First-principles data

We ran DFT-r2SCAN on trirutile CuTa2O6 and found that its magnetization M is 0.11 Bohr magnetons per atom.
We ran DFT-r2SCAN on pyrochlore Lu2V2O7 and found that its magnetization M is 0.18 Bohr magnetons per atom. Experiment gives Lu2V2O7 (Fd-3m) a net moment of 0.176 μB/atom (at 5 K, by magnetisation measurements, on a polycrystal).
We ran revM06 on NiC2N2SeS [Cm] (spins up-up-down) and found that its magnetization M is 0.10 Bohr magnetons per atom.
When Ta2Fe3Al [P4/mmm, #123] is calculated with DFT-PBEsol, the magnetization M is 0.16 Bohr magnetons per atom.
When NaTlRuF6 [F-43m] is calculated with DFT-r2SCAN, the magnetization M is 0.22 Bohr magnetons per atom.
When LiCa2RuO6 [I4/m, #87] (+1.6% [110] uniaxial strain) is calculated with OFR2, the magnetization M is 0.10 Bohr magnetons per atom.
When Fe3Co2Pt [P-3m1, #164] is calculated with WC, the magnetization M is 2.10 Bohr magnetons per atom.
When CrPtPdNi [P2/m] (-1.6% biaxial strain in the (010) plane) is calculated with DFT-PBEsol, the magnetization M is 0.00 Bohr magnetons per atom.
When Gd2CN2O2 [P-3m1] (+1.5% biaxial strain in the (0001) plane) is calculated with DFT-r2SCAN, the magnetization M is 2.00 Bohr magnetons per atom.
We ran MS0 on C4H12Br4CuN2 [C2/c] (at 9 GPa) and found that its magnetization M is 0.04 Bohr magnetons per atom.
We ran DFT-r2SCAN on MnPd8 [I4/mmm] (-1.5% biaxial strain in the (110) plane, other dimensions held) and found that its magnetization M is 0.75 Bohr magnetons per atom.
When Ag2FeGeSe4 [Pmn21] is calculated with DFT-HSE06 (remark: not the ground state), the magnetization M is 0.50 Bohr magnetons per atom.
When Mn4Pd8MgInBi2 [C2/m, #12] is calculated with DFT-PBEsol, the magnetization M is 1.09 Bohr magnetons per atom.
We ran DFT-PBEsol on Ti2TaV3C4 [P-3m1] (at 12 GPa) and found that its magnetization M is 0.15 Bohr magnetons per atom.
When Cs2FeBrF6 [I4/mmm, #139] (ferromagnetic) is calculated with DFT-HSE06, the magnetization M is 0.50 Bohr magnetons per atom.
When TlNiAlF6 [P312, #149] (+3.6% equibiaxial strain in (0001)) is calculated with DFT-PBEsol, the magnetization M is 0.22 Bohr magnetons per atom.